r²SCAN gives MgInAlTe₄ (I-4) an enthalpy of formation of -0.7 eV atom⁻¹.

r²SCAN predicts that Heusler Co₂TiGe has an enthalpy of formation of -0.5 eV atom⁻¹. In the lab, Co2TiGe (Fm-3m) shows a formation enthalpy of -237.2 kJ/mol (powder, 298 K, high-temperature direct synthesis calorimetry).

r²SCAN gives ScHf₂Sb (Cmcm) an enthalpy of formation of -0.6 eV atom⁻¹.

HSE06 gives AgAlTeS (I212121) an enthalpy of formation of -0.7 eV atom⁻¹.

r²SCAN gives Cu₂Zn (P-3m1) an enthalpy of formation of 0.0 eV atom⁻¹.

r²SCAN gives Rh₂Pd₃ (R-3m) an enthalpy of formation of 0.0 eV atom⁻¹.

r²SCAN gives KNb₄O₄F₂ (P4/mmm) an enthalpy of formation of -2.4 eV atom⁻¹.

r²SCAN predicts that ThHg₆ (R-3) has an enthalpy of formation of -0.1 eV atom⁻¹.